DFT results

crystal; symmetry; system; functional; remark; result; observed
LaCuPb; P63mc; -0.75% biaxial strain in the (10-10) plane; vdW-DF-cx; -; density of states within about 0.2 eV of the Fermi level 0.211 states/eV per atom; -
ordered Mg0.5Cd0.5Y3Si2; P4/mmm; -; PBEsol; -; "density 4.808 g/cm³; mean distance to the nearest neighbour 3.037 Å; lattice constant a 3.622 Å; lattice constant c 20.60 Å; mean distance from the Si site to its 8 nearest neighbours 3.034 Å"; -
Ba2GaNbO6; P4/mmm; uniaxial strain ε = -2.4% along [100]; LDA; -; volume 13 Å³ per atom; -
Ca2Ni3PdGe2P2; C2; -; r2SCAN; -; volume 16 Å³ per atom; -
In3Ag2Co2Sb3; P3m1; cell parameters taken from In3Cu2Co2Sb3; SCAN; -; density of states within about 0.2 eV of the Fermi level 0.426 states/eV per atom; -
C32H34N2O2Se2; P-1; -; rVV10; -; lowest optical phonon at the zone centre (negative if imaginary) 35.52 cm⁻¹; -
Bi4P2Se3; P-3m1; -; LDA; -; hole mass (harmonic mean over directions) 0.294 m_e; -
MnGe2SeTe2; Immm; -; optB88-vdW; "not the ground state; doubtful: it includes the strain energy of another functional's geometry"; formation energy -0.1 eV per atom; -
HAlSO5; C2/c; -; HSE06; -; volume 10 Å³ per atom; -
MgTeMoO6; P21212; (001)-plane biaxial strain: +3%; r²SCAN+rVV10; -; volume 13 Å³ per atom; unstrained MgTeMoO6 (P21212): volume = 13.12 Å³/atom (296 K, diffraction)
NpSi3; P4/mmm; (001)-plane biaxial strain: +0.8%; PBEsol+D3(BJ); -; "density of states within about 0.4 eV of the Fermi level 1.091 states/eV per atom; largest spin moment on one atom 1.958 μB; energy relative to the unstrained cell 2.046 meV/atom; mean in-plane stress, positive in tension 2.395 GPa"; -
CoCr2Se4; C2/m; (001)-plane biaxial strain: +3%; LDA; -; "density of states within about 0.2 eV of the Fermi level 0.768 states/eV per atom; spin polarisation near the Fermi level 17.05 %; largest spin moment on one atom 2.786 μB"; -
Sr2Ga2Bi; Cmmm; -; WC; -; density of states within about 0.2 eV of the Fermi level 0.557 states/eV per atom; -
BaHfBi2O8; C2/m; -; LDA; doubtful: it includes the strain energy of another functional's geometry; formation energy -2.0 eV per atom; -
PtNi7; P-6m2; (0001)-plane biaxial strain: +1.2%; PBEsol+DMFT; -; theoretical band gap 0.0 eV; -
RuPt2Ni2Ga5; P4mm; -; r²SCAN+rVV10; -; density of states within about 0.2 eV of the Fermi level 0.390 states/eV per atom; -
Cr4BC; I422; (001)-plane biaxial strain: +1.6%; LDA (VWN); -; density of states within about 0.2 eV of the Fermi level 0.888 states/eV per atom; -
Bi2O2Se; I4/mmm; [001]–[100] shear strain: +2.25%; PBEsol; -; theoretical band gap 0.4 eV; -
FePt4Mn4; I4/mmm; -; PBEsol; doubtful; formation energy -0.1 eV per atom; -
Sc3Mn2Pd; P4/mmm; -; PBEsol; -; formation energy -0.2 eV per atom; -
In2NbSbO8; P2; -; HSE06; -; theoretical smallest direct gap 4.262 eV; -
CuBeSe2; I-42d; uniaxial strain ε = -1% along [110]; EV93; -; theoretical band gap 0.0 eV; -
TaCu3Al; Cmcm; -; PBEsol; -; bulk modulus 174 GPa; -
NiCoSn4; I422; -; PBEsol; -; formation energy -0.2 eV per atom; -
MnFe3Ni8; Fmmm; -; PBEsol; -; lowest optical phonon at the zone centre (negative if imaginary) 104.5 cm⁻¹; -
WCo3; Pm-3n; AFM stacking of FM (111) layers; PBEsol; doubtful: the cells may differ in a second way, such as a distortion that only some of them made, so their differences needn't come from the stated change; energy relative to the ferromagnetic start -41.38 meV per Co atom; -
Pb2SnS3; Pmmn; -; AM05; doubtful: the gap is so narrow that the bands may be crossed or inverted; theoretical band gap 0.0 eV; -
WMoSSe2Te; P3m1; +1% biaxial strain in the (0001) plane; BEEF-vdW; -; "energy relative to the unstrained cell 2.421 meV/atom; mean in-plane stress, positive in tension 1.770 GPa"; -
Fe2Sn; P-3m1; ferromagnetic; HSE06; doubtful: it includes the strain energy of another functional's geometry; formation energy 0.2 eV per atom; -
La3Sn4Ge2; C2/m; -; HSE06; -; formation energy -0.7 eV per atom; -
C5H5Br2N; Pca21; under 6 GPa; r²SCAN+rVV10; -; volume 10 Å³ per atom; C5H5Br2N (Pca21) at ambient pressure: volume = 13.59 Å³/atom (293 K, diffraction)
CuF3; C2/m; [010]–[001] shear strain: +4.5%; PBEsol+D3; doubtful: the cell isn't fully relaxed; net magnetic moment 0.5 μB per atom; -